First-principles data

crystal, space group, case, theory, remark, result, expt.
CdZnSe2, P-4m2, -, Stillinger-Weber (force field), without LO-TO splitting, highest zone-center phonon 315 cm⁻¹, -
K6NCl3, Fm-3m, -, PBE+D3, doubtful: it includes the strain energy of another functional's geometry, formation energy -1.1 eV per atom, -
ScAlSb2, P3m1, -, LDA, -, bulk modulus 50 GPa, -
WMoSe4, -, "sheet, +1% biaxial strain in its plane", GFN1-xTB (tight binding), -, electron effective mass 0.54 electron masses, -
LuScO3, C2/m, -, MACE-MPA-0 (machine-learned potential), -, lowest optical phonon at the zone centre (negative if imaginary) 62.60 cm⁻¹, -
PbAl2ZrO6, R32, -, PBE, -, hole mass (harmonic mean over directions) 1.361 m_e, -
TaC, P3m1, -, PET-OMAD-S (machine-learned potential), -, volume 14 Å³ per atom, TaC (Fm-3m): volume = 11.04 Å³/atom (diffraction)
LiBiBr4, -, "freestanding sheet, both in-plane lattice constants changed by +0.5%", LDA+SOC, -, calculated smallest direct gap 2.176 eV, -